Computed values

W3NbSe2S2Te4 (space group Pm), I incorporated on the Te sublattice (site 2 of 4), 12.5% I; PBE+D3(BJ); lattice constant a: 5.862 Å; lattice constant b: 3.386 Å; lattice constant c: 13.05 Å; mean distance from the doped site to its 3 nearest neighbours: 2.745 Å; change in volume per atom: -0.679 %
anti-NiAs-type NbN, (10-10) facet, 5.1 Å film; PBEsol; work function: 3.63 eV [experiment: NbN (phase not stated): work function = 3.92 eV]
GeSi3C3Sn (space group P3m1), P incorporated on the Si sublattice (next to 1 C), 1 in 12; PBE (remark: doubtful); substitution energy: 0.31 eV
SnCdSb2 (space group P3m1), (11-20) facet, 6.9 Å film; PBEsol; work function: 4.88 eV
HfSnSe4 (space group P2/m), sheet, 2 layers; PBE; calculated band gap: 0.00 eV
ZrHgS3 (space group R-3c), (11-20) facet, 13.2 Å film; PBEsol; electron affinity: 5.27 eV
NiAs-type SnCu (space group P63/mmc), (10-10) surface, 7.1 Å film; r2SCAN; mean distance to the nearest neighbour: 2.534 Å; distance between the film's outermost nuclei: 5.452 Å; shortest distance between two atoms: 2.457 Å
Ti4AuAgY2O12 (space group Pm); PBE (remark: doubtful); hole mass (harmonic mean over directions): 5.562 m_e
Al4N2SbP (space group Pm); r2SCAN; density of states within about 0.4 eV of the Fermi level: 0.108 states/eV per atom
Al6Ag (space group C2/m), neutral vacancy on the Ag sublattice, 28-atom cell; PBE; density of states within about 0.4 eV of the Fermi level: 0.414 states/eV per atom
C40 Sn2Hf, (0001) facet, 10.1 Å film; PBE; work function: 4.10 eV
Zn3MgO4 (space group P3m1), (11-20) facet, 4.9 Å film; PBEsol; calculated band gap: 1.88 eV [experiment: Zn3MgO4 (alloy, P63mc): band gap = 3.83 eV (film, optical absorption)]
Ti2Zr3N5 (space group C2/m), (100) facet, 7.1 Å film; PBE; surface energy: 1.71 J/m²
BN (space group P-6m2), C incorporated on the N sublattice (site 2 of 2), 7.14% C; rev-vdW-DF2; calculated widest gap near the Fermi level: 2.852 eV; calculated gap between filled and empty levels: 0.000 eV [experiment: undoped BN (P-6m2): optical gap = 6.04 eV (deep-UV cryogenic micro-photoluminescence of the exciton)]
K, (111) film, about 12 Å thick, with In for the outermost K; LDA (remark: doubtful); density of states within about 0.2 eV of the Fermi level: 1.305 states/eV per atom
TiZr2HfO8 (space group I-4); HSE06; calculated widest gap near the Fermi level: 5.080 eV; calculated gap between filled and empty levels: 5.080 eV